First-principles data

When AuZn₃ (space group Pm3̄m) is calculated with MACE-MPA-0 (machine-learned potential), the atomic volume is 15 Å^3/atom. Measurements on AuZn3 (Pm-3n) find a volume of 15.43 Å³/atom (diffraction).
When ordered W₀.₅Mo₀.₅O₃ (space group P2₁/m) is calculated with DFT-PBE (remark: doubtful: it includes the strain energy of another functional's geometry), the enthalpy of formation is -2.0 eV atom⁻¹.
We ran DFT-PBE on TiSiO4 (space group F-43m) and found that its lowest ω_opt(Γ) (< 0 if imaginary) is 21.37 cm⁻¹, its relative permittivity ε_r (electronic contribution, averaged over directions) is 2.600, its n_avg (long-wavelength limit, mean over directions) is 1.612 and its optical anisotropy Δn (n_e − n_o) is 0.000.
When Cu₂AuAl (space group Fm3̄m) (under 7.5 GPa) is calculated with DFT-PBE, the near-Fermi-level density of states (DOS, window half-width ≈ 0.2 eV) is 0.258 states/eV per atom and the average electron speed at the Fermi level is 12.47 10⁵ m/s.